PBEsol gives Al6Mn5 [#71] (remark: without LO-TO splitting) a top zone-centre optical mode of 382 cm-1.
r2SCAN gives Au4La2Pd3 [#69] ((100) plane strained biaxially by -2%) a longest La–X distance (X = first-shell neighbor) of 3.572 Å and an out-of-plane strain normal to (100) of 1.772 %.
r2SCAN predicts that Ba2O6SnTi [#123] (under uniaxial strain of +0.75% in the [001] direction) has a lattice parameter a of 4.066 Å, a c-axis length of 8.175 Å, a crystallographic density D_x of 6.599 g/cm3, a ⟨d_NN⟩ of 2.176 Å, a shortest Sn nearest-neighbour distance of 2.033 Å and a longest Sn–X distance (X = first-shell neighbor) of 2.118 Å.
LDA+U gives BaFeO6Se [#5] (parallel spin alignment) a theoretical bandgap energy of 0.00 eV.
PBEsol gives Hf4NbC4 [I4/m] (-1% biaxial strain in the (001) plane) a N(E) within ~0.2 eV of E_F of 0.444 states/eV per atom, a ΔE vs. the undeformed cell of 4.231 meV per atom and a mean in-plane stress (negative in compression) of -4.989 GPa.
PBEsol predicts that CdZnSnO4 [Pmma] has a formation enthalpy of -1.49 eV per atom.
HSE06 gives Ta3MoN2 [P3m1] (+1.5% biaxial strain in the (0001) plane) a theoretical bandgap energy of 0.00 eV.
HSE06 predicts that Co2Sb3 [R-3c] (on the lattice of Mo2Sb3) has a theoretical bandgap energy of 0.00 eV.
r2SCAN predicts that Y6As2P3Te [C2/m] has an elastic Debye temperature θ_D of 382.2 K.
HSE06+D3 predicts that Ga8Se5S3 [P3m1] (at 1 GPa) has a relative volume change of -4.358 %.
mBEEF gives Ga3N8Sc5 [#65] (remark: doubtful: it includes the strain energy of another functional's geometry) a formation enthalpy of -1.28 eV per atom.
PBEsol predicts that Hf5Ni3 [P4/mmm] has a N(E) within ~0.2 eV of E_F of 0.887 states/eV per atom.
MACE-MPA-0 (machine-learned potential) predicts that K2TaBr6 [Fm-3m] has a mean atomic volume of 34.3 A^3/atom.
N12 predicts that CuIn5Ni2 [#44] (4 GPa) has a N(E) within ~0.2 eV of E_F of 0.421 states/eV per atom.
PBEsol gives F2Fe2OSe2Sr2 [#139] (antiferromagnetic order between adjacent (101) planes) a crystallographic density D_x of 5.632 g/cm3 and a ⟨d_NN⟩ of 2.348 Å.
HSE06+BSE predicts that Mg2O6TiZr [#146] ((11-20) plane strained biaxially by +2%) has a median optical transition energy E_med of 7.723 eV.
HSE06 gives CrO6Sn2 [#136] (under uniaxial strain of -1.6% in the [110] direction) a net spin moment of 0.22 μB/atom.
HSE06 gives Cu2S4VZn [#121] (in the unit cell of Cu2ZnSnS4) a net spin moment of 0.12 μB/atom.
r2SCAN gives AuB4Mg [#191] a N(E) within ~0.2 eV of E_F of 0.271 states/eV per atom.
r2SCAN gives RuSi (ruthenium monosilicide) [#129] a lattice parameter a of 3.087 Å, a c-axis length of 5.536 Å, a crystallographic density D_x of 8.133 g/cm3, a ⟨d_NN⟩ of 2.399 Å and a minimum nearest-neighbour distance for Ru of 2.399 Å. When RuSi (cubic) is measured, the density is 8.246 g/cm³.
HSE06 gives IO3Rb [#160] (in the unit cell of KO3I) a theoretical bandgap energy of 3.53 eV. Experimentally, unstrained IO3Rb (R3m) has a band gap of 4.0 eV (powder).
r2SCAN gives N2SrZr [#122] (6 GPa) a mean atomic volume of 16.6 A^3/atom.
r2SCAN gives AlCo3Ru3 [#160] (under uniaxial strain of -3.6% in the [0001] direction) (remark: not the ground state; doubtful) a mean atomic volume of 12.6 A^3/atom.
HSE06+D3(BJ) gives VOBr2 (vanadium oxydibromide) [#71] (ferromagnetic configuration) a net spin moment of 0.25 μB/atom.